First-principles data

## HfOS in P2_13, #198
PBEsol results
static dielectric constant: 16.1

## Ag2Au6GeSb in C2, #5
OFR2 results
density of states within about 0.2 eV of the Fermi level: 0.256 states/eV per atom

## Ga6PAs5 in Cm, #8, (010) in-plane biaxial strain of -3%
PBEsol results
volume: 21.3 Å³ per atom

## ordered Sr2Cu2Te0.5S0.5Se2 in P-1, #2
PBEsol0 results
computed smallest direct gap: 2.578 eV

## Cs2Cu2ZrTe4 in P1
PET-OMAD-S (machine-learned potential) results
formation energy: -0.62 eV per atom

## Al2TiO5 in Pnnm, +1% biaxial strain in the (010) plane
HSE06 results
computed band gap: 5.61 eV

## Y3Ru2Zn4 in C2/m, #12, (001) in-plane biaxial strain of +1%
HSEsol results
volume: 19.1 Å³ per atom

## MgAg2SiTe4 in I-42m, -1.5% uniaxial strain along [110], other dimensions held
PBEsol results
hole mass (harmonic mean over directions): 0.206 m_e
energy relative to the unstrained cell: 1.523 meV/atom
uniaxial stress, positive in tension: -1.062 GPa

## ZrAu2Al in Fm-3m, #225
LDA (VWN)+SOC results
density of states within about 0.2 eV of the Fermi level: 0.357 states/eV per atom

## CaLaAg2Pb2 in P-3m1, #164
r2SCAN results
density of states within about 0.2 eV of the Fermi level: 0.405 states/eV per atom

## MnMoP2 in P6_3/mmc, #194
LDA (VWN) results
net magnetic moment: 0.40 μB per atom

## ordered Mg0.5Zn1.5MnSSe2 in Cm, #8
PBEsol results
remark: doubtful
mean electron effective mass: 4.78 electron masses

## TaCu2In in P4/mmm
PET-OMat-S (machine-learned potential) results
remark: without LO-TO splitting
highest zone-center phonon frequency: 186 cm⁻¹

## Ta2O5 in I4/mmm
r2SCAN0 results
computed smallest direct gap: 4.080 eV
observed: Ta2O5 (Amm2): band gap 4.0 eV (powder, diffuse reflectance)

## Co2Cu4Al in R3m, #160
PBEsol+DMFT results
largest lasting moment of a d shell in the paramagnet: 0.927 μB
largest instantaneous moment of a d shell: 1.646 μB
mass enhancement of the quasiparticles: 2.021

## C4HClN2S2 in P21/c
LAK results
computed smallest direct gap: 1.827 eV

## BaGe3O4 in P-62c
r2SCAN results
computed band gap: 2.52 eV

## Fe4PtNi in Cmmm, +1.6% biaxial strain in the (001) plane, other dimensions held
PBEsol results
density of states within about 0.2 eV of the Fermi level: 0.893 states/eV per atom
spin polarisation near the Fermi level: -38.14 %
largest spin moment on one atom: 2.645 μB
mean in-plane stress, positive in tension: 6.339 GPa

## TaTi3V6W2 in R-3m, #166, R-3m configuration, 50% heteroatomic pairs
N12 results
remark: doubtful: it includes the strain energy of another functional's geometry
energy relative to the R3m order: 0.358 meV/atom

## SnMoGe2 in Pmc21
r2SCAN results
density: 7.281 g/cm³
mean distance to the nearest neighbour: 2.560 Å
lattice constant a: 3.601 Å
lattice constant b: 8.344 Å
lattice constant c: 5.464 Å
mean distance from the Mo site to its 4 nearest neighbours: 2.597 Å

## Au7Co in Fm-3m, #225
SevenNet-l3i5 (machine-learned potential) results
remark: not the ground state
shear modulus (Hill average): 19.52 GPa
Young's modulus (Hill average): 56.16 GPa
elastic constant C11: 172.0 GPa
elastic constant C12: 142.2 GPa
elastic constant C44: 23.35 GPa
Poisson's ratio (Hill average): 0.439

## HfPdPtAl in F-43m
MS-PBEl results
volume: 16.2 Å³ per atom

## V2Cu3Pd3 in Fmmm, #69
PBEsol results
remark: without LO-TO splitting
highest zone-center phonon frequency: 262 cm⁻¹

## Hf4CN in Cmmm, #65
r2SCAN results
computed band gap: 0.00 eV